DFT results

Compound & Symmetry & Case & expt. & Functional & Remark & Result \\
\hline
cubic Ca3Cu8 & Im-3m, no. 229 & - & - & HSE06 & - & theoretical bandgap 0.00 eV \\
orthorhombic GeSiTaTi & Pmn2_1, no. 31 & - & - & PBE & - & ΔHf -0.33 eV/atom \\
RuFe2Pd & P4/mmm & - & - & PBEsol & doubtful & unit-cell parameter a 3.012 Å; cell length c 5.718 Å; ρ_calc 10.22 g/cc; average nearest-neighbor distance 2.552 Å; minimum first-shell distance around Pd 2.592 Å; distance from Pd to its farthest first-shell neighbor 3.012 Å \\
cubic HfO2 & Fm-3m & - & HfO2 (phase not stated): band gap 6.0 eV (gate dielectric) & HSE03 & - & theoretical bandgap 5.11 eV \\
KPb2PBr2 & P-6m2 & at 2 GPa & - & HSE06@PBE & - & theoretical smallest valence-to-conduction band gap at the same k-point 0.771 eV \\
monoclinic FeZn13 & C2/m, no. 12 & +1.5% biaxial strain in the (001) plane & unstrained FeZn13 (C2/m): volume 14.66 Å³/atom (293 K, diffraction) & r2SCAN & - & atomic volume 14.1 Å³/atom \\
PbMg3S2Se2 & Cmmm & - & - & AM05 & - & hole effective mass (harmonic mean over directions) 0.515 m_0; modulus of rigidity (Hill average) 36.21 GPa; E_VRH 90.72 GPa; Poisson's ratio νH in the Hill approximation 0.253; longitudinal wave velocity of the polycrystalline aggregate 4.774 km/s \\
hexagonal BGaP2 & P-6m2, no. 187 & - & - & rVV10 & - & lowest zone-centre optic mode frequency (negative when imaginary) -204.6 cm^-1 \\
Ga2AlSb3 & Cm & - & - & rSCAN & doubtful: it includes the strain energy of another functional's geometry & ΔE relative to the Imm2 configuration -0.192 meV per atom \\
trigonal NbS3SeW & P3m1, no. 156 & +2% uniaxial strain along [11-20] & - & GFN1-xTB (tight binding) & - & atomic volume 17.3 Å³/atom \\
trigonal AlAsInP & P3m1, no. 156 & - & - & PBE+D3(BJ) & - & atomic volume 24.0 Å³/atom \\
As4P3Cl3 & Pc & - & - & PET-OMAD-S+D3(BJ) (machine-learned potential) & - & lowest zone-centre optic mode frequency (negative when imaginary) 20.04 cm^-1 \\
hexagonal ordered Ta0.5Nb0.5C & P-6m2, no. 187 & +1.2% biaxial strain in the (10-10) plane & - & PBE & - & average DOS within approximately ±0.2 eV of the Fermi level 0.217 states/eV per atom; ΔE vs. the undeformed cell 6.157 meV per atom; half-trace of the in-plane stress tensor (compression negative) 7.604 GPa \\
hexagonal BrFMg & P6_3/mmc, no. 194 & +2.4% uniaxial strain along [1-100] & - & PBEsol & - & hole effective mass (harmonic mean over directions) 1.556 m_0; ΔE vs. the undeformed cell 0.151 meV per atom; σ (uniaxial, tension positive) 0.112 GPa \\
tetragonal GaSi & I-4m2, no. 119 & - & - & LAK & - & ΔHf 0.50 eV/atom \\
BaSrHfTiO6 & P4/nmm & -2.25% biaxial strain in the (001) plane & - & PBEsol & - & ΔE vs. the undeformed cell 17.92 meV per atom; half-trace of the in-plane stress tensor (compression negative) -9.877 GPa \\